Computed values

Mo15Se19 [P63/m, hexagonal] / DFT-r2SCAN / volumetric mass density 6.17 g/cm3 / energy relative to competing phases 47 meV per atom / E_coh 4.48 eV per atom / DOS(EF) 0.50 per eV per atom
Sc7Ge2Te2 [C2/m, monoclinic] / DFT-r2SCAN / volumetric mass density 4.86 g/cm3 / energy relative to competing phases 68 meV per atom / E_coh 4.57 eV per atom / DOS(EF) 0.61 per eV per atom
PdTe5 [P2/m, monoclinic] / DFT-r2SCAN / volume per atom 29.6 Å³ per atom
Cu2In2Se3S [C2, monoclinic] / DFT-HSE06 / computed min. direct gap 0.88 eV / computed Eg (with SOC) 0.82 eV [experiment: CuInSe1.5S0.5 (alloy, I-42d): band gap 1.1 eV (film, 295 K, optical transmission)]
Mn5Si3-type Ti5Si3, (0001) face / DFT-r2SCAN / γ_surf 2.15 J/m2
Ti5TaOs4 [P4/mmm, tetragonal], (001) face / DFT-r2SCAN / γ_surf 2.48 J/m2
MnFeGe [P-3m1, trigonal] / DFT-r2SCAN / volume per atom 13.1 Å³ per atom
Mg2ScSbO6 [R3, rhombohedral] / DFT-r2SCAN / bulk modulus 172 GPa
TlNi2S2 [I4/mmm, tetragonal], NM calculation / DFT-r2SCAN / formation energy per atom -0.39 eV per atom
Rh3B [Pnma, orthorhombic] / DFT-r2SCAN / volumetric mass density 11.15 g/cm3 / energy relative to competing phases 35 meV per atom / E_coh 5.83 eV per atom / DOS(EF) 1.25 per eV per atom
CeNi4Ga [Cmmm, orthorhombic] / DFT-r2SCAN (remark: the magnetic order is undecided) / magnetic moment per atom 0.00 Bohr magnetons per atom
Mg2RuO4 [P4122] / Slack's formula on r²SCAN's elastic constants / lattice thermal conductivity at 300 K from the Slack model 3.8 W/mK
Li4RuH5 [I4/m, tetragonal] / DFT-PBEsol / bulk modulus 52 GPa
Magnéli phase V5O9 / r²SCAN+U / maximum local moment m_max 1.42 μ_B / μ0M 0.58 T / magnitude of the spin polarisation of the Fermi-level density of states 100 % / energy by which FM order is favored over the best competing order 10 meV per magnetic atom
Fe2Ni [Cmcm, orthorhombic] / DFT-r2SCAN / formation energy per atom -0.04 eV per atom
Mg3Te2S [P3m1, trigonal] / r²SCAN+rVV10 / volumetric mass density 3.39 g/cm3 / energy relative to competing phases 81 meV per atom / E_coh 3.42 eV per atom